{"compound": "Sc2Ni2O7", "space_group": "Fd-3m, no. 227", "system": "cobalt dopant on a nickel site, 1 in 8", "method": "r²SCAN", "net magnetic moment of the simulation cell (spin only) [Bohr magnetons]": 1, "maximum local spin moment [Bohr magnetons]": 0.896}
{"compound": "Zr4GaSi", "space_group": "I422, no. 97", "system": "neutral silicon vacancy, 24-atom cell", "method": "LDA", "density of electronic states g(E) within roughly 0.4 eV on either side of the Fermi level [states/eV per atom]": 0.916}
{"compound": "MgYSc4Se8", "space_group": "R3m, no. 160", "system": "neutral selenium vacancy (next to 4 Sc), 28-atom cell, from the pure elements", "method": "HSE", "remark": "doubtful: it includes the strain energy of another functional's geometry", "formation energy [eV]": 4.77}
{"compound": "Sc6Ru5Co", "space_group": "Immm", "system": "(001) surface, 6.7 Å film", "method": "HSE", "remark": "doubtful: it includes the strain energy of another functional's geometry", "γ_surf [J/m²]": 2.22}
{"compound": "MoFe2B4", "space_group": "Immm, no. 71", "system": "(001) facet, 18.8 Å film", "method": "GGA-PBEsol", "density of electronic states g(E) within roughly 0.2 eV on either side of the Fermi level [states/eV per atom]": 0.514, "spin polarization around the Fermi energy [%]": -54.55, "maximum local spin moment [Bohr magnetons]": 1.634}
{"compound": "molybdite (MoO3)", "system": "iron dopant on a molybdenum site, 25% Fe", "method": "PBEsol+DMFT", "largest paramagnetic-state d-shell local moment at long times [Bohr magnetons]": 1.547, "highest instantaneous on-site magnetic moment of the d electrons [Bohr magnetons]": 2.252}
{"compound": "ordered Mg0.2Cd0.4Zn0.4O", "space_group": "Cm, no. 8", "system": "gallium dopant on a cadmium site (site 1 of 2), 1 in 10", "method": "r²SCAN", "lattice parameter along the a axis [angstrom]": 11.10, "length of lattice vector b [angstrom]": 3.343, "lattice parameter c [angstrom]": 8.241, "⟨dNN⟩ (dopant site, 4-fold coordination) [angstrom]": 1.878, "change in average atomic volume [%]": -1.023}
{"compound": "CuAlTe2", "space_group": "P3m1, no. 156", "experiment": "CuAlTe2 (I-42d): band gap 2.06 eV", "method": "PBEsol+D3(BJ)", "calculated energy band gap [eV]": 0.00}